RPBE run on AuIn4 in Ccce (remark: doubtful: it includes the strain energy of another functional's geometry) finished: formation energy per atom = -0.1 eV/atom
PBE run on Al1 O3 Y1 in R3̄c finished: formation energy per atom = -3.3 eV/atom; vs lab value: Al1 O3 Y1 (perovskite, Pnma): formation enthalpy = -1813.4 kJ/mol, or -3.7589 eV/atom (298 K)
PET-OMAD-S (machine-learned potential) run on rock-salt SrS in Fm-3m finished: formation energy per atom = -2.2 eV/atom; vs lab value: formation enthalpy = -113.1 kcal/mol, or -2.452 eV/atom (298 K)
MACE-MPA-0 (machine-learned potential) run on As3 Br1 I2 Nb3 in Cm finished: formation energy per atom = -0.3 eV/atom
PBE run on HfIn in Pnma (remark: doubtful: it includes the strain energy of another functional's geometry) finished: formation energy per atom = 0.0 eV/atom
PBEsol run on hexagonal FeTe in P63/mmc (remark: doubtful) finished: formation energy per atom = 0.0 eV/atom
PBE run on Cl1 H1 Na2 in R3̄m (remark: doubtful: it includes the strain energy of another functional's geometry) finished: formation energy per atom = -1.0 eV/atom
PBE+D3(BJ) run on ordered Bi₂Te₀.₅S₁.₅Se in P2/m finished: formation energy per atom = -0.4 eV/atom
r2SCAN run on gamma-LiAlO₂ finished: formation energy per atom = -3.0 eV/atom; vs lab value: formation enthalpy = -1190 kJ/mol (298 K, Kubaschewski's thermochemical tables)
PBEsol run on O5 Ta2 in Cm finished: formation energy per atom = -2.9 eV/atom; vs lab value: O5 Ta2 (β, orthorhombic): formation enthalpy = -2047.3 kJ/mol
SevenNet-0 (machine-learned potential) run on ordered YAlGe₀.₅Si₀.₅ in Amm2 finished: formation energy per atom = -0.7 eV/atom
PBE run on Br1 Cl2 Cs1 Sc1 in P4/mmm finished: formation energy per atom = -1.9 eV/atom
MACE-MPA-0 (machine-learned potential) run on Sc3GaO6 in R-3 finished: formation energy per atom = -3.2 eV/atom
PET-OMat-S (machine-learned potential) run on Al1 I2 Ti5 in I4/mmm (remark: doubtful: it includes the strain energy of another functional's geometry) finished: formation energy per atom = -0.3 eV/atom
PBE run on Ag2 Ge1 Li1 in Fm3̄m finished: formation energy per atom = -0.2 eV/atom
SevenNet-l3i5+D3(BJ) (machine-learned potential) run on Ga2 In1 N3 in Cmc2₁ finished: formation energy per atom = -0.4 eV/atom
SevenNet-0 (machine-learned potential) run on Ag1 C1 Li1 O3 in P2₁ finished: formation energy per atom = -1.3 eV/atom
LDA run on S1 Se1 Sn1 in P3m1, free-standing 2D crystal, 1 layer finished: formation energy per atom = -0.4 eV/atom
r2SCAN+rVV10 run on C2 Mo1 Si1 in P3m1 (remark: doubtful: it includes the strain energy of another functional's geometry) finished: formation energy per atom = 0.1 eV/atom
LDA run on Ni2TiO4 in Fd-3m (remark: doubtful: it includes the strain energy of another functional's geometry) finished: formation energy per atom = -1.9 eV/atom
LDA run on N2 O2 W1 Zr1 in Pc (remark: doubtful: it includes the strain energy of another functional's geometry) finished: formation energy per atom = -2.1 eV/atom
PBEsol+D3(BJ) run on Al3In3Se4S2, sheet (remark: doubtful: it includes the strain energy of another functional's geometry) finished: formation energy per atom = -0.5 eV/atom
AM05 run on ordered Zr₀.₅Ti₀.₅O₂ in P2/c finished: formation energy per atom = -3.3 eV/atom; vs lab value: ZrTiO4 (Pbcn): formation enthalpy = -2024.1 kJ/mol (298 K)
PET-OMAD-S+D3(BJ) (machine-learned potential) run on S4 Se2 W3 in Cm, free-standing 2D crystal, 1 layer finished: formation energy per atom = -0.7 eV/atom
MS2 run on MgGeSi2O6 in R3, sheet, 1 layer (remark: doubtful: it includes the strain energy of another functional's geometry) finished: formation energy per atom = -2.3 eV/atom
PBE+D3(BJ) run on Mo1 Se1 Te1 in C2/m finished: formation energy per atom = -0.5 eV/atom
PBE run on Rb2Sn2Cl5Br in Cmmm (remark: doubtful: it includes the strain energy of another functional's geometry) finished: formation energy per atom = -1.4 eV/atom
PBE run on Cl6 Cs2 Hg1 Pd1 in I4/mmm finished: formation energy per atom = -1.2 eV/atom
r2SCAN run on 1T-HfSe₂ in P3̄m1 (remark: doubtful: it includes the strain energy of another functional's geometry) finished: formation energy per atom = -1.5 eV/atom
AM05 run on Cs1 H2 O4 P1 in P2₁/m finished: formation energy per atom = -1.9 eV/atom; vs lab value: formation enthalpy = -374 kcal/mol (298 K)
r2SCAN run on C2 N1 Nb3 Ta3 in P3 finished: formation energy per atom = -0.8 eV/atom
PBE run on SnGe3 in I-42d finished: formation energy per atom = 0.2 eV/atom